DFT results

crystal & symmetry & system & method & remark & result & expt. \\
\hline
ScInO2 & #194 & - & DFT (r2SCAN) & - & heat of formation -2.55 eV atom⁻¹ & - \\
ScNbMoGa & #35 & - & MS-PBEl & - & DOS within ~0.4 eV of E_F 0.682 states/eV per atom & - \\
Ba2SnMnO6 & #225 & - & hybrid DFT (HSE06) & not the ground state & net spin moment 0.30 μB/atom & - \\
CrB-type YGe & - & [010], [100] shear strain component = +2.4% & SevenNet-0 (machine-learned potential) & - & strain energy 1.071 meV/atom; shear stress 0.631 GPa & - \\
SrMnIrAs2 & F222 & - & DFT-LDA & - & net spin moment 0.00 μB/atom & - \\
CsVSe2 & #15 & - & DFT-LDA & - & net spin moment 0.18 μB/atom & - \\
PbZnSe2 & #8 & constrained to the CdZnSe2 lattice & PET-OMAD-S (machine-learned potential) & - & frequency of the lowest Γ-point optical mode (negative values denote imaginary frequencies) 39.59 1/cm & - \\
ordered In0.8Al0.2N & #44 & under uniaxial strain of +2.4% in the [010] direction & GFN1-xTB (tight binding) & - & strain energy 2.950 meV/atom; uniaxial stress (tension positive) 2.412 GPa & - \\
LaOH & #216 & - & DFT-LDA & - & static k value 16.6 & - \\
TaNb3C4 & Pm-3m & - & DFT (r2SCAN) & - & heat of formation -0.70 eV atom⁻¹ & - \\
CaInAlTe4 & P4/nbm & - & DFT (PBEsol) & - & bulk modulus K 28 GPa & - \\
Cu2SiO3 & #36 & (100) in-plane biaxial strain of +1.6% & PET-MAD-S 1.6+D3(BJ) (machine-learned potential) & without LO-TO splitting & ω_max(Γ) 1122 1/cm & - \\
Ta2Pt & #139 & - & PET-OMat-S (machine-learned potential) & without LO-TO splitting & ω_max(Γ) 171 1/cm & - \\
CF4 phase II & - & - & DD-r²SCANH & - & computed min. direct gap 17.32 eV & - \\
Cu2SnGeO6 & #25 & - & rSCAN & not the ground state & net spin moment 0.20 μB/atom & - \\
Al4BSb5 & #160 & - & hybrid DFT (HSE06) & doubtful: it includes the strain energy of another functional's geometry & heat of formation -0.04 eV atom⁻¹ & - \\
CdZn2SSe2 & #8 & uniaxially strained by +3% along [100], zero transverse strain & DFT (PBEsol) & without LO-TO splitting & ω_max(Γ) 280 1/cm & - \\
B2 CoGa & #221 & under uniaxial strain of +2% in the [001] direction & PET-OMAD-S (machine-learned potential) & - & strain energy 0.640 meV/atom; uniaxial stress (tension positive) 0.660 GPa & - \\
Be2Zn2TeS3 & #8 & - & hybrid DFT (HSE06) & - & computed min. direct gap 2.985 eV & - \\
Ti3Pt2PdGa2Al & Amm2 & - & DFT (r2SCAN) & doubtful: the average over energy may be far from the value at the Fermi level itself, and can even change the other way & DOS within ~0.2 eV of E_F 0.564 states/eV per atom & - \\
Li2ZnGeTe4 & #82 & - & DFT (r2SCAN) & - & frequency of the lowest Γ-point optical mode (negative values denote imaginary frequencies) 45.62 1/cm & - \\
Ca3Y2LuRh6 & #65 & - & DFT (r2SCAN) & - & V/N 19.6 Å³ per atom & - \\
LaLiSTe & #166 & (10-10) in-plane biaxial strain of +0.75% & hybrid DFT (HSE06) & - & frequency of the lowest Γ-point optical mode (negative values denote imaginary frequencies) 52.88 1/cm & - \\
RuPtNiAl3 & #99 & - & PBEsol+SOC & - & computed band gap 0.00 eV & - \\
GaAl2N3 & #139 & at 20 GPa & DFT (r2SCAN) & doubtful & lattice thermal conductivity κ_L along c at 300 K 40.94 W/(m K) & - \\
LaYTl2S4 & #10 & - & MACE-MPA-0 (machine-learned potential) & - & Voigt–Reuss–Hill shear modulus 21.95 GPa; Hill Young's modulus E_H 55.45 GPa; Poisson's ratio (Voigt–Reuss–Hill average) 0.263; polycrystalline longitudinal elastic wave velocity v_l 3.488 km s⁻¹; polycrystalline shear wave velocity 1.978 km s⁻¹; Debye temperature from elastic constants 214.9 K & - \\
LaPt4Zn & #216 & - & hybrid DFT (HSE06) & - & computed band gap 0.00 eV & - \\
MnS & #36 & - & PBEsol+DMFT & - & computed band gap 2.88 eV & - \\
HgZn4SeTe4 & #8 & +1.5% biaxial (001) strain at constant perpendicular cell length & hybrid DFT (HSE06) & - & computed band gap 1.24 eV & - \\
RbTaSI4 & C2 & - & rVV10 & - & frequency of the lowest Γ-point optical mode (negative values denote imaginary frequencies) 42.57 1/cm & - \\
Cs2SnSe3 & #63 & - & MACE-MPA-0+D3(BJ) (machine-learned potential) & - & V/N 37.8 Å³ per atom & Cs2SnSe3 (C2/m): volume = 41.20 Å³/atom (diffraction) \\
In3BSb4 & #121 & - & DFT (r2SCAN) & - & V/N 30.0 Å³ per atom & - \\